Calculated properties

Within LAK, orthorhombic GdSi (Pnma, orthorhombic) is found to have an average volume per atom of 22.8 Å³/atom. Experiment gives GdSi (Pnma) a volume of 22.12 Å³/atom (diffraction). Within GGA-PBEsol, L21 Mn2VAl is found to have an average volume per atom of 11.8 Å³/atom. V2GeC MAX phase was studied in LAK, where its average volume per atom equals 12.0 Å³/atom. Ca3Al2Si3O12 garnet was studied in GGA-PBE, where its average volume per atom equals 10.7 Å³/atom. Measurements on it find a volume of 10.40 Å³/atom (diffraction). rhombohedral KBO2 (R-3c, rhombohedral) was studied in PET-OMat (a learned potential that was trained on PBE), at its own relaxed structure and not DFT's, where its average volume per atom equals 15.0 Å³/atom. Experimentally, it has a volume of 14.37 Å³/atom (diffraction). rock salt KBr was studied in GGA-PBE, where its average volume per atom equals 37.7 Å³/atom. Experiment gives it a volume of 35.69 Å³/atom (diffraction). monoclinic MgGa2S4 (C2/c, monoclinic) was studied in r²SCAN0, where its average volume per atom equals 20.8 Å³/atom. Experimentally, it has a volume of 20.81 Å³/atom (diffraction). ilmenite-type NaBiO3 was studied in SCAN, where its average volume per atom equals 14.2 Å³/atom. When it is measured, the volume is 14.31 Å³/atom (diffraction). Within r²SCAN0, orthorhombic GdNi (Cmcm, orthorhombic) is found to have an average volume per atom of 20.5 Å³/atom. In experiments on GdNi (Cmcm), the volume is 20.66 Å³/atom (diffraction). fluorite-type SrCl2 was studied in GGA-PBE, where its average volume per atom equals 29.1 Å³/atom. In experiments on it, the volume is 28.23 Å³/atom (diffraction). Within revPBE, trigonal Cs3Bi2I6Cl3 (P-3m1, trigonal) (remark: it relaxed far from the starting structure) is found to have an average volume per atom of 53.1 Å³/atom. Within r²SCAN, Ce3Al (P63/mmc) is found to have an average volume per atom of 26.5 Å³/atom. Experiment gives it a volume of 29.27 Å³/atom (diffraction).